Q: What does OFR2 give for SrZn2AlSi [I4mm] (remark: doubtful: it includes the strain energy of another functional's geometry)?
A: The ΔH_f is -0.3 eV per atom.

Q: What does LDA give for AcAlTe2 [P21/m]?
A: The mean atomic volume is 30 Å3/atom.

Q: What does SevenNet-0 (machine-learned potential) give for PdSrO3 [#186] (remark: without LO-TO splitting)?
A: The ω_max(Γ) is 629 cm⁻¹.

Q: What does HSE06 give for ordered AgInSe0.5S0.5Te [#5]?
A: The ΔH_f is -0.5 eV per atom.

Task: estimate the r²SCAN result for AlWMo2 [#225].
Answer: DOS within ~0.2 eV of E_F 0.817 states/eV per atom, ⟨v_F⟩ 4.513 10⁵ m/s, directionally averaged bare plasma frequency 5.592 eV and product of resistivity and electron mean free path, averaged over directions 8.167 10⁻¹⁶ Ω m²

Task: estimate the PBEsol result for Pd4InCa3 [#229].
Answer: ΔH_f -0.6 eV per atom

Task: estimate the LDA result for Au3NbSeTe3 [R3m].
Answer: mean atomic volume 28 Å3/atom

Task: estimate the HSE06 result for ordered InSnI0.5Br2.5 [#8].
Answer: mean nearest-neighbour (NN) separation for iodine 3.176 angstrom and mean nearest-neighbour (NN) separation for bromine 2.901 angstrom

Q: What does DD-RSH-CAM give for Li2MgSnSe4 [I-4]?
A: The calculated minimum direct band gap is 3.438 eV.
As measured, Li2MgSnSe4 (orthorhombic diamond-like, Pmn21) has a band gap of 2.62 eV (powder, 300 K, UV-vis-NIR diffuse reflectance).

Task: estimate the SevenNet-l3i5+D3(BJ) (machine-learned potential) result for dehydroxylated pyrophyllite (Al2Si4O11) [P-1] (remark: without LO-TO splitting).
Answer: ω_max(Γ) 1104 cm⁻¹

Task: estimate the HSE06 result for CsSnBr3 [R-3c].
Answer: ΔH_f -1.3 eV per atom

Task: estimate the HSE06 result for AlTi2C [#166].
Answer: DOS within ~0.2 eV of E_F 0.238 states/eV per atom and ⟨v_F⟩ 5.701 10⁵ m/s

Q: What does PBEsol give for CuAu2In4 [R-3m]?
A: The DOS within ~0.2 eV of E_F is 0.380 states/eV per atom.

Task: estimate the r²SCAN result for ZrNbCN [#160].
Answer: intrinsic resistivity at 300 K 32 μΩ cm

Q: What does r²SCAN give for Ir2CuZn3 [Cmmm]?
A: The DOS within ~0.2 eV of E_F is 0.176 states/eV per atom.

Task: estimate the AM05 result for CsNO2 [#44] (remark: doubtful: the cell is unstable against strain in DFT).
Answer: K_0 18 GPa

Q: What does PBEsol give for SnZr2 [#129]?
A: The mean atomic volume is 22 Å3/atom.

Q: What does DD-r²SCANH+SOC give for WSe2 [#160] (constrained to the WS2 lattice)?
A: The calculated VBM–CBM gap is 1.0 eV.
Experimentally, unstrained WSe2 (P63/mmc) has a band gap of 1.2 eV (indirect).

Q: What does r²SCAN+SOC give for In3AlGa2P5Bi [Cm] (remark: doubtful: it includes the strain energy of another functional's geometry)?
A: The ΔE_mix vs. Cm In3Al3P5Bi and Cm In3Ga3P5Bi is -10.56 meV/atom.

Task: estimate the HISS result for InPdHf2 [#123].
Answer: calculated VBM–CBM gap 0.0 eV

Task: estimate the r²SCAN result for Sn2VNb3 [#38] (constrained to the HfNb3Sn2 lattice) (remark: without LO-TO splitting).
Answer: ω_max(Γ) 205 cm⁻¹

Q: What does SevenNet-0 (machine-learned potential) give for NaRb2TlBr6 [R-3] (remark: doubtful: the cell is unstable against strain in DFT)?
A: The K_0 is 14 GPa.

Task: estimate the PBEsol result for ordered Sc0.5Ga0.5N [#166] (at a pressure of 7.5 GPa).
Answer: calculated VBM–CBM gap 1.4 eV

Q: What does r²SCAN give for SnScAl2 [#123]?
A: The DOS within ~0.2 eV of E_F is 0.487 states/eV per atom, the directionally averaged bare plasma frequency is 7.019 eV, the bare in-plane plasma frequency ω_p,ab is 6.800 eV, the c-axis Drude plasma frequency is 7.440 eV, the product of resistivity and electron mean free path, averaged over directions is 9.508 10⁻¹⁶ Ω m² and the ρ_0λ within the basal plane is 10.39 10⁻¹⁶ Ω m².

Q: What does PBEsol give for TiAg2MgS4 [#82]?
A: The calculated VBM–CBM gap is 1.2 eV.

Task: estimate the PBEsol result for ordered Cd0.5Hg0.5S [#156] ((0001) in-plane biaxial strain of +2.4%).
Answer: lowest optical phonon frequency at Γ (imaginary shown as negative) 31.83 cm⁻¹

Task: estimate the PBEsol result for VMo2Ti [#216].
Answer: lowest optical phonon frequency at Γ (imaginary shown as negative) 209.4 cm⁻¹, EPC constant λ 0.617 and electronic mean free path ℓ at 300 K 4.094 nm

Q: What does r²SCAN give for InTlRb2O4 [#10] (remark: without LO-TO splitting)?
A: The ω_max(Γ) is 465 cm⁻¹.

Task: estimate the EAM (force field) result for AgPtW [#129].
Answer: mean atomic volume 16 Å3/atom

Q: What does PBEsol give for Li6NO5I [#216]?
A: The mean atomic volume is 11 Å3/atom.

Q: What does PBEsol give for Sn4Te3Se [C2]?
A: The lowest optical phonon frequency at Γ (imaginary shown as negative) is -43.42 cm⁻¹.

Task: estimate the r²SCAN result for Nb2TiSi2 [#127].
Answer: cell length a 6.667 angstrom, c-axis length 3.494 angstrom, volumetric mass density 6.198 g/cm^3, mean distance to the closest neighbouring atom 2.514 angstrom and mean Ti–neighbor distance (4 nearest neighbors) 2.626 angstrom